How well do first-principles methods describe Na2Ni2B12O21 (C2/c)?

Volume: experiment: 9.78 Å³/atom (diffraction) | calculated: r2SCAN+U 9.8 Å³/atom; DFT-r2SCAN 9.76 Å³/atom